Calculations on PaO5I in No. 4 with DFT (r2SCAN) yield a net moment of 0.00 μB per atom.

With DFT (r2SCAN), we obtain for HfScC2 in No. 166 an energy of formation of -0.72 eV per atom.

Calculations on AlB2-type Ga2Ca with DFT (r2SCAN) yield an energy of formation of -0.58 eV per atom. Measurements on Ga2Ca (P63/mmc) find a formation enthalpy of -116 kJ/mol (give or take 0.05, at 298 K, by liquid-gallium solution calorimetry).

Calculations on 1T-SiTe2 with r2SCAN+rVV10, for the best-conducting or the mean polarisation yield an energy of the lowest plasmon for the best-conducting or the mean polarisation of 17.65 eV.

With DFT (r2SCAN), we obtain for Zn2Li2KSi2 in No. 166 a density of 2.81 g/cm³, an energy above competing phases of 59 meV/atom, a cohesive energy of 2.51 eV/atom and a states at Fermi level of 0.40 per eV per atom.

Calculations on MgLa5 in No. 12 with DFT (r2SCAN) yield a volume of 34.4 Å³ per atom.

Calculations on Y2CaTe2Br4 in No. 12 with r2SCAN, averaged at 300 K yield a mean hole mass of 0.78 mₑ.

With r2SCAN, for the best-conducting or the mean polarisation, we obtain for ordered Ba0.5Sr0.5Al4 in No. 123 an energy of the lowest plasmon for the best-conducting or the mean polarisation of 12.33 eV.